DFT results

* Sc2Ge2Se2S3 [P3m1], -1% equibiaxial strain in (0001): LDA atomic volume 20 Å³/atom
* In3GaSb4 [P-43m]: PET-OMat-S (machine-learned potential) atomic volume 35 Å³/atom
* Pb2AsNbO6 [Amm2]: MACE-MPA-0 (machine-learned potential) (remark: doubtful: it relaxed to a cell whose proportions differ from the given one's by over 8%) atomic volume 16 Å³/atom
* Ta2Nb2CrWN6 [P-6]: PBE (remark: doubtful) atomic volume 11 Å³/atom
* InSn5 [F222], -1% equibiaxial strain in (001): PET-OMat-S (machine-learned potential) atomic volume 28 Å³/atom
* AuGaSeTe [P3m1], 2 GPa: PBE atomic volume 28 Å³/atom
* H2TaBiS6 [R3]: PBE+D3(BJ) atomic volume 17 Å³/atom
* W3AlC2 [P63/mmc], -1.6% uniaxial strain along [0001]: PBEsol atomic volume 12 Å³/atom
* B11 ZrAg, -1% equibiaxial strain in (100): r2SCAN atomic volume 20 Å³/atom; vs measured: unstrained ZrAg (P4/nmm): volume = 19.85 Å³/atom (diffraction)
* Zr2TiPdSi4 [Pm], -3.6% equibiaxial strain in (001): PET-MAD-S 1.6 (machine-learned potential) atomic volume 16 Å³/atom
* L12 yttrium trialuminide: PBEsol atomic volume 19 Å³/atom
* Ba2TiSnO6 [Fm-3m], +1.5% equibiaxial strain in (110): PET-OMAD-S (machine-learned potential) atomic volume 14 Å³/atom
* Ag4GaAl7 [R3m]: PBEsol atomic volume 18 Å³/atom
* In5AlN6 [Cm]: GFN1-xTB (tight binding) atomic volume 16 Å³/atom
* TiTaNb2N4 [P4/mmm], 6 GPa: PBE atomic volume 10 Å³/atom
* Sb2Se2Te [R-3m], +2% biaxial strain in the (0001) plane: PBE+D4 atomic volume 29 Å³/atom; vs measured: unstrained Sb2Se2Te (R3m): volume = 28.79 Å³/atom (diffraction)
* Zr2FeBiTe2 [P-4m2], -3% equibiaxial strain in (001): MACE-MPA-0 (machine-learned potential) atomic volume 22 Å³/atom
* δ-molybdenum mononitride [P63mc], -1% equibiaxial strain in (0001): PBEsol atomic volume 10 Å³/atom; vs measured: unstrained MoN (P63mc): volume = 10.01 Å³/atom (diffraction)
* thortveitite-type indium germanate [C2/m], 10 GPa: PBEsol atomic volume 12 Å³/atom; vs measured: In2Ge2O7 (C2/m) at ambient pressure: volume = 12.54 Å³/atom (diffraction)
* TaZrCN [P3m1]: r²SCAN+D3(BJ)-ATM atomic volume 12 Å³/atom
* beta-tin telluride: PBEsol atomic volume 31 Å³/atom; vs measured: volume = 31.55 Å³/atom (diffraction)
* ZrTi2NiSi4 [Pm]: PBEsol atomic volume 15 Å³/atom
* GaAl2As2P [P3m1]: r2SCAN atomic volume 22 Å³/atom
* TaNb5C2N4 [C2/m], -1.6% equibiaxial strain in (010): r2SCAN atomic volume 11 Å³/atom